DFT results

Compound; Space group; Theory; Average volume per atom [Å³ per atom]; experimental value
V₂Sn₃O₈; C2, monoclinic; rev-vdW-DF2; 15.5; -
Zn₁₀S₆Te₃Se; P1, triclinic; Stillinger-Weber (force field); 22.8; -
In₂AuAg₅; C222, orthorhombic; PBEsol; 17.7; -
4H-silicon carbide; -; CHGNet 0.3.0 (machine-learned potential); 10.5; SiC (R3m): volume = 10.35 Å³/atom (diffraction)